First-principles data

formula & space group & case & lab value & method & remark & result \\
\hline
trigonal Cd$_{2}$S$_{3}$Zn & P3m1 & - & - & GW (G₀W₀@LDA) & - & calculated direct band gap 2.262 eV \\
rhombohedral Al$_{2}$Cu$_{4}$Pt & R3m & +1.6% uniaxial strain along [0001] & - & PET-OMAD-S (machine-learned potential) & - & strain energy per atom 1.806 meV per atom; uniaxial stress (+ tensile, − compressive) 2.710 GPa \\
tetragonal LaNaO$_{6}$Ru$_{2}$ & P4/mmm & - & - & r2SCAN & - & average DOS within approximately ±0.2 eV of the Fermi level 0.279 states/eV per atom; spin polarization near the Fermi level -45.59 %; maximum spin magnetic moment on a single atom 1.384 μ_B \\
orthorhombic Ge$_{2}$NbO$_{6}$Zr & Pmm2 & - & - & PBEsol & - & ΔH$_{f}$ -2.12 eV atom⁻¹ \\
Hf3Zr2S10 & - & sheet, +1.5% uniaxial strain along a shortest lattice vector & - & PBEsol & - & conduction band minimum below the vacuum level 5.25 eV \\
monoclinic Ge$_{5}$Si$_{7}$ & Cm & -1% biaxial strain in the (001) plane & - & PBEsol & - & unit-cell edge length a 20.30 Å; lattice constant b 3.884 Å; unit-cell edge length c 6.805 Å; volumetric mass density 3.696 g/cc; mean NN distance 2.367 Å; minimum distance from Ge to its nearest neighbors 2.385 Å \\
rhombohedral Al$_{2}$As$_{6}$Ga$_{5}$Sb & R3m & at 4 GPa & - & GFN1-xTB (tight binding) & - & V/N 22.6 Å³/atom \\
monoclinic Ge$_{2}$Pd$_{3}$PtSi$_{2}$ & Pm & +1% uniaxial strain along [100], other dimensions held & - & PBE & - & average DOS within approximately ±0.2 eV of the Fermi level 0.278 states/eV per atom \\
trigonal AlGa$_{7}$P$_{8}$ & P3m1 & - & - & RPBE & - & V/N 21.8 Å³/atom \\
trigonal Hg$_{3}$STe$_{2}$ & P-3m1 & on the lattice of Cd3STe2 & - & PBEsol & - & mean NN distance 2.869 Å; ⟨d⟩ from the Hg site to its 6 NNs 2.909 Å \\
WMoTe4 & - & sheet, -1% uniaxial strain along a shortest lattice vector & - & PBEsol & - & DOS at E$_{F}$ 0.218 states/eV per atom; strain energy per atom 0.872 meV per atom; in-plane uniaxial stress (+ tensile, − compressive) -0.542 N/m \\
orthorhombic N$_{2}$NbTa & Imm2 & - & - & SevenNet-l3i5 (machine-learned potential) & - & bulk modulus B$_{0}$ 282 GPa \\
trigonal Mg$_{2}$O$_{3}$Zn & P-3m1 & -0.8% uniaxial strain along [0001] & - & PBEsol & - & static dielectric constant 14.2 \\
orthorhombic HfSi$_{4}$TaZr$_{2}$ & Pmm2 & - & - & PW91 & - & average DOS within approximately ±0.2 eV of the Fermi level 0.474 states/eV per atom \\
orthorhombic N$_{5}$Ta$_{3}$W$_{2}$ & Amm2 & on the lattice of Ta3Nb2N5 & - & r2SCAN & - & mean NN distance 2.225 Å; ⟨d⟩ from the W site to its 6 NNs 2.221 Å \\
Na2ZrWS4 & P-6m2 & +1.5% biaxial strain in the (11-20) plane, other dimensions held & - & PBE & - & mean NN distance 2.610 Å; minimum distance from Zr to its nearest neighbors 2.615 Å; longest Zr–X distance (X = first-shell neighbor) 2.625 Å \\
tetragonal Mg$_{2}$N$_{4}$SiSn & I-4 & +1.6% uniaxial strain along [001] & - & PBE & - & effective mass of electrons 0.25 m0 \\
monoclinic Mo$_{4}$S$_{3}$Se$_{3}$Te$_{2}$ & Pm & - & - & PBE+D3(BJ) & - & calculated bandgap 0.54 eV \\
tetragonal Al$_{2}$HfO$_{6}$Sr & P4/mmm & - & - & GW (G₀W₀@PBE) & - & calculated bandgap 3.63 eV \\
hexagonal HfZr & P-6m2 & - & - & PET-MAD-S 1.6 (machine-learned potential) & - & lowest zone-centre optic mode frequency (negative when imaginary) 88.47 cm-1 \\
rhombohedral AlN$_{2}$Sc & R-3m & - & - & PBE & - & lowest zone-centre optic mode frequency (negative when imaginary) 159.4 cm-1; ⟨ε$_{∞}$⟩ 8.529; direction-averaged n(0) 2.921 \\
trigonal titania & P3$_{1}$21 & +0.5% uniaxial strain along [0001] & unstrained TiO2 (anatase, I41/amd): hole mass = 0.8 m_e (298 K) & WC & doubtful: the cells may differ in a second way, such as a distortion that only some of them made, so their differences needn't come from the stated change & directional harmonic mean hole mass ⟨1/m$_{h}$*⟩⁻¹ 2.086 m0; strain energy per atom -6.598 meV per atom; uniaxial stress (+ tensile, − compressive) 2.171 GPa \\
cubic iron & Fm-3m & - & volume = 11.58 Å³/atom (diffraction) & CHGNet 0.3.0 (machine-learned potential) & - & V/N 10.7 Å³/atom \\
orthorhombic NbO$_{10}$PTa$_{2}$ & Amm2 & - & - & PBE & - & effective mass of electrons 2.04 m0 \\